- WPtNi₂Ge₂ [P4mm]: DFT (PBEsol) calculated band gap 0.00 eV
- sodium hexafluorotantalate [Fm3̄m], (111) biaxial strain, ε = +2%: DD-r²SCANH calculated Eg (direct) 13.10 eV
- rhombohedral perovskite potassium metaniobate: DFT-LDA calculated Eg (direct) 3.399 eV
- CdBiAsO5 [P-1], +1.5% biaxial strain in the (001) plane: DFT (PBEsol) atomic volume 14.8 Å3/atom
- K₂CuAuBr₆ [I4/mmm]: DFT (PBEsol) formation energy -0.98 eV per atom
- full-Heusler TiFe₂Si, in the unit cell of TiFe₂Ge: SCAN magnetic moment 0.00 μ_B/atom
- Ti₂Co₇ [Fmmm]: PET-OMat-S (machine-learned potential) bulk elastic modulus 170 GPa
- NbNi₂ [P6₃/mmc], (0001) biaxial strain, ε = -3%: r2SCAN meta-GGA cell length a 4.618 Å, c 7.929 Å, crystallographic density Dx 9.538 g/cm3, mean nearest-neighbour (NN) spacing 2.447 Å, shortest Ni nearest-neighbour distance 2.293 Å, first-shell Ni bond distance (max.) 2.394 Å
- ordered In₀.₈₇₅Al₀.₁₂₅P [Pmm2]: DFT (PBEsol) (remark: doubtful: the cells may differ in a second way, such as a distortion that only some of them made, so their differences needn't come from the stated change) D(E) averaged from about 0.4 eV below to about 0.4 eV above EF 0.336 states/eV per atom
- Eu₂SiN₂O₂ [P3̄m1]: SevenNet-0 (machine-learned potential) stiffness matrix element C11 127.2 GPa, stiffness matrix element C12 62.59 GPa, stiffness matrix element C13 59.58 GPa, stiffness matrix element C33 179.0 GPa, stiffness matrix element C44 -9.02 GPa
- SeO2 [P1]: optB88-vdW atomic volume 16.2 Å3/atom [measured: SeO2 (P42/mbc): volume = 14.58 Å³/atom (139 K, diffraction)]
- TiCoAl₂ [P4/mmm]: DFT (PBEsol) softest optical mode frequency at q = 0 (negative if unstable) 191.7 1/cm